| compound | space group | case | method | remark | total magnetic moment per atom [μB per atom] | experiment |
|---|---|---|---|---|---|---|
| orthorhombic Mn<sub>2</sub>PtNi<sub>5</sub> | Pmmm | under uniaxial strain of -1% in the [100] direction | DFT-PBE | - | 1.2 | - |
| CaFe2O4-type CaCo<sub>2</sub>O<sub>4</sub> | - | - | DFT-r2SCAN | - | 0.0 | - |
| CaCu5-type ThNi<sub>5</sub> | - | (0001) plane strained biaxially by +1.5% | DFT (LDA) | - | 0.1 | - |
| rhombohedral NiRu | R-3m | constrained to the NiFe lattice | DFT (LDA) | - | 0.0 | - |
| rhombohedral Ag<sub>2</sub>FeO<sub>2</sub> | R-3m | - | DFT-PBE | - | 0.3 | - |
| orthorhombic SrVMn<sub>2</sub>O<sub>7</sub> | Pmmn | - | DFT-r2SCAN | - | 0.6 | - |
| CoGe | Pm-3m | - | MS2 | - | 0.4 | - |
| NiSnNb2O8 | C2/m | +0.5% biaxial strain in the (001) plane | PBE+U | - | 0.2 | - |
| cubic Eu<sub>3</sub>FeO | Pm-3m | (110) plane strained biaxially by -3% | DFT-PBE | - | 4.7 | - |
| CuCl2 | - | sheet | DFT-PBE | doubtful | 0.0 | - |
| ZrMn | Cmmm | on the lattice of NbMn | DFT (LDA) | - | 0.0 | - |
| Co3Pd | C2/m | spins ferromagnetic | RPBE | - | 1.4 | - |
| hexagonal Ca<sub>3</sub>VCAs<sub>2</sub> | P-6m2 | - | PW91 | - | 0.3 | - |
| MgCd2CoO4 | P3m1 | - | DFT-PBE | not the ground state | 0.4 | - |
| KNiCrF6 | Imma | - | DFT-r2SCAN | - | 0.0 | - |
| tetragonal Ba<sub>2</sub>FeReO<sub>6</sub> | I4/mmm | - | PBE+U | - | 0.3 | saturation moment per atom = 0.3 μB (high-field magnetization) |
| cubic YFe<sub>2</sub> | Fd-3m | - | RPBE | - | 1.0 | saturation moment per atom = 0.967 μB (cubic, magnetization) |
| tetragonal Fe<sub>2</sub>CoNi | P4/mmm | - | r²SCAN+rVV10 | - | 2.0 | - |
| WVS₂Se₂ | P-3m1 | on the lattice of WMoS2Se2 | PBE+D3(BJ) | - | 0.1 | - |
| orthorhombic Fe<sub>2</sub>Co<sub>3</sub>Pt | Cmmm | - | DFT-PBEsol | - | 1.9 | - |
| FeCo3 | Pmm2 | - | DFT-r2SCAN | - | 2.0 | - |
| FeCoPt | Imm2 | - | RPBE | - | 1.6 | - |
| cubic Mg<sub>2</sub>Co<sub>2</sub>OF<sub>6</sub> | Fd-3m | - | DFT-r2SCAN | - | 0.0 | - |
| vanadium diselenide | - | nanosheet, constrained to the NbSe<sub>2</sub> lattice | DFT-r2SCAN | - | 0.4 | - |
| SrMn2Sb2O8 | R-3 | - | DFT-r2SCAN | - | 0.0 | - |
| tetragonal Fe<sub>5</sub>CoPtNi | P4/mmm | - | DFT-PBE | - | 1.9 | - |
| monoclinic MnCoNi<sub>6</sub> | C2/m | (001) plane strained biaxially by -0.5% | DFT-PBE | - | 1.1 | - |
| Cr<sub>3</sub>CoS<sub>4</sub>Br<sub>4</sub> | - | nanosheet, -1.2% uniaxial strain along the shortest lattice vector | DFT-HSE06 | - | 0.8 | - |
| trigonal iron(II) iodide | P-3m1 | (0001) in-plane biaxial strain of +3%, no out-of-plane cell relaxation | rev-vdW-DF2 | - | 0.0 | - |
| hexagonal Mn<sub>6</sub>AlBSb | P-6 | moments aligned ferromagnetically | DFT-PBE | - | 1.2 | - |
| trigonal FeCoMn | P3m1 | - | DFT-PBEsol | doubtful | 0.1 | - |
| monoclinic CoPd | C2/m | (100) plane strained biaxially by -0.5% | DFT-PBE | - | 1.1 | unstrained CoPd (Fm-3m): saturation moment per atom = 1.16 μB (extrapolated to 0 K and infinite field, magnetic induction) |